Computed values

Formula & Symmetry & System & Theory & Remark & Result & measured \\
\hline
AlAsO4 & C2221 & -2% biaxial strain in the (001) plane & GGA-PBEsol & - & conduction-band effective mass 0.54 m0 & - \\
VO$_{2}$(R) & - & [110], [001] shear strain component = +2.25% & HSE12s & doubtful: the cells may be in different spin or electronic states, so their differences needn't come from the stated change & highest spin magnetic moment among all atomic sites 0.910 μB & - \\
Cu$_{2}$In$_{2}$O$_{2}$SSe & P4mm & in the unit cell of Cu$_{2}$Bi$_{2}$O$_{2}$SSe & r²SCAN+D3(BJ) & - & average distance from each atom to its closest neighbor 2.286 Å; avg. NN distance at the In site (4 neighbors) 2.190 Å & - \\
YSc$_{2}$S$_{3}$ & P$\bar{3}$m1 & -2% uniaxial strain parallel to [11$\bar{2}$0] & GGA-PBEsol & - & calculated bandgap 0.00 eV & - \\
FeCo$_{2}$Ni$_{2}$ & R3m & (0001) biaxial strain, ε$_{∥}$ = +1.5%, ε$_{⊥}$ = 0 & GGA-PBEsol & - & magnetic moment per atom 1.42 μB per atom & - \\
Zr$_{6}$SnBi$_{2}$ & P$\bar{6}$2m & - & r²SCAN+SOC & - & enthalpy of formation -0.44 eV/atom & - \\
Nb$_{2}$BiS$_{6}$ & C2/m & -1.5% biaxial strain parallel to (001) & GGA-PBEsol & - & volume 22.2 Å3/atom & - \\
MAX-phase Zr$_{2}$InN & - & +1% [0001] uniaxial strain, lateral dimensions fixed & r²SCAN & - & average distance from each atom to its closest neighbor 2.495 Å; shortest Zr–neighbor distance in the first coordination shell 2.279 Å; longest Zr bond length in the first coordination shell 2.279 Å & - \\
Co$_{2}$Ni$_{3}$PtGe$_{6}$ & Pm & in the unit cell of Co$_{2}$Ni$_{3}$PtSi$_{6}$ & r²SCAN & - & electronic density of states near the Fermi level (within about 0.4 eV) 0.263 states/eV per atom & - \\
TiNb$_{2}$Mn$_{3}$ & P4/mmm & - & PET-OMat-S (machine-learned potential) & - & volume 14.1 Å3/atom & - \\
GaScB$_{2}$N$_{4}$ & I$\bar{4}$m2 & - & DFT-LDA & doubtful: it relaxed to a cell whose proportions differ from the given one's by over 8% & volume 8.9 Å3/atom & - \\
SnWSe$_{4}$ & C2/m & - & r²SCAN+rVV10 & - & D$_{calc}$ 7.053 g cm⁻³; average distance from each atom to its closest neighbor 2.564 Å; cell length a 13.50 Å; lattice parameter b 3.597 Å; lattice parameter c 6.792 Å; interaxial angle β in the conventional cell 118.0 ° & - \\
KNaPH & P3m1 & - & GGA-PBEsol & - & enthalpy of formation -0.33 eV/atom & - \\
SrGa2P2 & P63/mmc & - & GGA-PBEsol & - & arithmetic mean of the Voigt and Reuss shear moduli 46.43 GPa; Young's modulus (Voigt–Reuss–Hill average) 112.8 GPa; elastic constant C$_{11}$ 129.6 GPa; elastic constant C$_{12}$ 37.47 GPa; elastic constant C$_{13}$ 33.92 GPa; elastic constant C$_{33}$ 124.7 GPa & - \\
Hf3ZrC2S2 & P-3m1 & - & r²SCAN-L & - & electronic density of states near the Fermi level (within about 0.4 eV) 0.215 states/eV per atom & - \\
MgIn$_{2}$HfO$_{6}$ & R$\bar{3}$ & -1% uniaxial strain parallel to [1$\bar{1}$00] & GGA-PBEsol & - & conduction-band effective mass 0.33 m0 & - \\
Ti2Ni5 & R-3m & - & EAM (force field) & - & elastic constant C$_{44}$ 40.61 GPa; polycrystalline Poisson's ratio ν (Hill average) 0.335; polycrystalline longitudinal sound velocity 4.725 km/s; shear sound speed (polycrystalline) 2.351 km/s; Debye temperature Θ$_{D}$ from the average sound velocity 333.4 K & - \\
PbSnSTe & I$\bar{4}$m2 & - & r²SCAN+rVV10 & - & enthalpy of formation -0.44 eV/atom & - \\
1:2 ordered perovskite Ba$_{3}$MgTa$_{2}$O$_{9}$ & - & under 6 GPa pressure & PET-OMAD-S (machine-learned potential) & - & volume 13.0 Å3/atom & Ba3MgTa2O9 (P-3m1) at ambient pressure: volume = 13.65 Å³/atom (diffraction) \\
ZnCN$_{2}$ & P6$_{3}$/mmc & - & GGA-PBEsol & - & enthalpy of formation -0.02 eV/atom & - \\
CrCo4Rh2Pd & P-4m2 & on the lattice of CrIr4Rh2Pd & GGA-PBEsol & doubtful & calculated bandgap 0.00 eV & - \\
β-TeO2 & Pbca & - & DD-r²SCANH & - & calculated bandgap 4.09 eV & optical gap = 3.7 eV (optical absorption) \\
Ag2SiSe3 & Cc & on the lattice of Ag2SiS3 & HSE & - & average distance from each atom to its closest neighbor 2.314 Å; mean distance between the Se site and its first-shell neighbors 2.359 Å & - \\
Ti3MoAl2 & P-3m1 & +1.5% uniaxial strain along [0001] & PET-OMAD-S (machine-learned potential) & - & strain energy E$_{s}$ 2.163 meV per atom; uniaxial stress σ (positive in tension) 2.972 GPa & - \\